GGA-PBEsol gives TiNbCoSi2 [I-4m2] (at 5 GPa) an average volume per atom of 14 Å^3/atom.
GGA-PBEsol predicts that CoNi2Ga [P4/mmm] (-3% uniaxial strain along [001]) has a softest optical mode frequency at q = 0 (negative if unstable) of 174.5 cm^-1.
r2SCAN+D3(BJ) gives Sc₃Se₂P₂ [C2/m] an average DOS within approximately ±0.2 eV of the Fermi level of 0.377 states/eV per atom.
PET-OMAD-S (machine-learned potential) predicts that YAl₂GaN₄ [Pmm2] has a Voigt–Reuss–Hill shear modulus of 75.73 GPa, a Hill-averaged Young's modulus of 196.9 GPa, a Poisson's ratio (Hill) of 0.300, a longitudinal wave velocity of the polycrystalline aggregate of 7.638 km/s, a transverse elastic wave velocity in the polycrystal of 4.082 km/s and a ΘD (elastic) of 588.6 K.
r²SCAN gives Mg₂ZnN₂ [I4/mmm] an average volume per atom of 12 Å^3/atom.
GGA-PBEsol gives half-Heusler ScAuSn [F-43m] an average volume per atom of 22 Å^3/atom. In the lab, it shows a volume of 22.04 Å³/atom (diffraction).
r²SCAN predicts that Ag₂AlGaSe₂Te₂ [C2] has an average volume per atom of 28 Å^3/atom.
N12 gives PdPtAgGa [I4/mmm] an average volume per atom of 15 Å^3/atom.